Simulation summary

Ge2S3Se, sheet by DFT-PBEsol (remark: doubtful: the gap is so narrow that the bands may be inverted) → direction-averaged hole mass mh (harmonic mean) 0.328 m_e
bcc Fe by MACE-MPA-0 (machine-learned potential) → VRH shear modulus G 98.89 GPa, Hill-averaged Young's modulus 255.5 GPa, C11 292.3 GPa, C12 160.6 GPa, C44 129.8 GPa [lab value: shear modulus 84 GPa (α, bcc), Young's modulus 210 GPa (α, 293 K), C11 237 GPa (α, bcc, single crystal, 298 K), C12 136 GPa (single crystal, 300 K), C44 116 GPa (bcc, 250 K)]
rhombohedral ordered Ge0.75Si0.25 (#160) by PW91 → cell volume per atom 23.1 Å³/atom
monoclinic SbGaAlN3 (#9) by SevenNet-0+D3(BJ) (machine-learned potential) (remark: without LO-TO splitting) → maximum zone-center phonon frequency (no LO-TO splitting) 735 1/cm
monoclinic BiSbSe2I2 (#11) by PBE+D3(BJ) → formation energy per atom -0.53 eV/atom
ordered Hf0.5Zr0.5S2, free-standing 2D crystal, uniaxial Δa/a0 = +1.6%, with a the shortest lattice vector by DFT-PBEsol → calculated band gap 1.03 eV
trigonal NbReSe3Te (#156) by rVV10 → volumetric mass density 7.566 g cm⁻³, mean nearest-neighbor separation 2.634 Å, a-axis length 3.541 Å, lattice parameter c 13.01 Å, average Re-site bond length (6 nearest neighbors) 2.576 Å
CrN (P-6m2), on the lattice of WN by DFT-PBEsol → net spin moment 0.16 μB/atom
rock-salt InN (Fm-3m) by DFT-PBE → VRH shear modulus G 92.66 GPa, Hill-averaged Young's modulus 231.6 GPa, C11 244.6 GPa, C12 108.8 GPa, C44 114.1 GPa, ν (Hill average) 0.249
rhombohedral NaTaN2 (#166), with the lattice vectors of CuTaN2 by DFT-PBE → electron band mass 0.80 m_e
orthorhombic ordered Zr0.25Ti0.75O2 (#21), uniaxial strain ε = +0.5% along [010] by r²SCANh → calculated direct gap Eg,dir 3.481 eV
tetragonal K2MnZnF6 (#123) by DFT (r2SCAN) → maximum spin magnetic moment on a single atom 4.590 μ_B
tetragonal Pb3MgSnS5 (#107), ε_biax = +2% in the (100) plane by DFT-PBEsol (remark: doubtful: the gap is so narrow that the bands may be inverted) → direction-averaged hole mass mh (harmonic mean) 0.249 m_e
AlB2-type ThAl2, uniaxial strain ε = +2.4% along [0001] by DFT (r2SCAN) → mean transverse strain ε_trans -0.589 %
orthorhombic LaPb2TaO6 (#25) by RPBE (remark: doubtful) → direction-averaged hole mass mh (harmonic mean) 0.982 m_e
trigonal SnSi5C6 (#156) by r²SCAN+SOC → direction-averaged hole mass mh (harmonic mean) 0.746 m_e
orthorhombic CaPbTi2O5Se (#38) by DFT-PBE → cell volume per atom 15.9 Å³/atom
B2 RuAl (#221), under 6 GPa pressure by DFT (LDA) → DOS within ~0.2 eV of EF 0.741 states/eV per atom, average band velocity magnitude at EF 5.888 10⁵ m/s
rock salt AgF, uniaxial strain ε = +2.4% along [001] by DFT (LDA) → cell volume per atom 13.8 Å³/atom [lab value: unstrained AgF (Fm-3m): volume 14.89 Å³/atom (diffraction)]
orthorhombic ZrSiGe2S8 (#71) by DFT-PBE → volumetric mass density 3.517 g cm⁻³, mean nearest-neighbor separation 2.361 Å, a-axis length 7.310 Å, unit-cell edge length b 8.192 Å, lattice parameter c 8.217 Å, average Si-site bond length (6 nearest neighbors) 2.355 Å
Eu4RuRh6Si6 (Im-3m) by PBE+U → cell volume per atom 17.8 Å³/atom
hexagonal ordered InSe0.5S0.5 (#187), (0001) biaxial strain, ε∥ = +1.5%, ε⊥ = 0 by PET-OMat-S+D3(BJ) (machine-learned potential) → E(ε) − E(0) 3.443 meV atom⁻¹, mean in-plane stress σ∥ (positive = tensile) 1.223 GPa
zircon-type ScPO4 (I41/amd), +2% biaxial strain in the (001) plane by DFT-PBE → a-axis length 6.803 Å, lattice parameter c 5.767 Å, volumetric mass density 3.482 g cm⁻³, mean nearest-neighbor separation 1.670 Å, shortest Sc–neighbor distance in the first coordination shell 2.245 Å, longest Sc bond length in the first coordination shell 2.247 Å [lab value: unstrained ScPO4 (pretulite, I41/amd): density 3.71 g/cm³ (calculated from X-ray cell); unstrained ScPO4 (tetragonal, I41/amd): a = 6.578, c = 5.79 Å]
tetragonal Fe2IrPd (#123) by DFT-PBE (remark: not the ground state) → cell volume per atom 13.5 Å³/atom
L10 NiZn, ε_biax = -1.6% in the (001) plane by rSCAN → calculated band gap 0.00 eV
hexagonal AlBAs2 (#187) by rev-vdW-DF2 → DOS within ~0.4 eV of EF 0.352 states/eV per atom
rhombohedral Li2TaSbO6 (#146) by PET-OMat-S (machine-learned potential) (remark: without LO-TO splitting) → maximum zone-center phonon frequency (no LO-TO splitting) 831 1/cm
wurtzite AlSb (P63mc), -1% biaxial strain in the (10-10) plane by HSE06@PBE → calculated band gap 1.41 eV [lab value: unstrained AlSb (phase not stated): band gap 1.6 eV (indirect, conduction minimum near X)]
ZrS2, sheet, +1% biaxial strain in its plane by MACE-MPA-0 (machine-learned potential) (remark: without LO-TO splitting) → maximum zone-center phonon frequency (no LO-TO splitting) 306 1/cm
trigonal In6SbAs2P3 (#157), ε_biax = -2% in the (0001) plane by PET-MAD-S 1.6 (machine-learned potential) → E(ε) − E(0) 8.664 meV atom⁻¹, mean in-plane stress σ∥ (positive = tensile) -2.539 GPa
monoclinic Pb3SSe2 (#12) by DFT (r2SCAN) → calculated band gap 0.66 eV
hexagonal NbSbBr (#187), ε_biax = -0.5% in the (0001) plane by rev-vdW-DF2 → calculated band gap 0.00 eV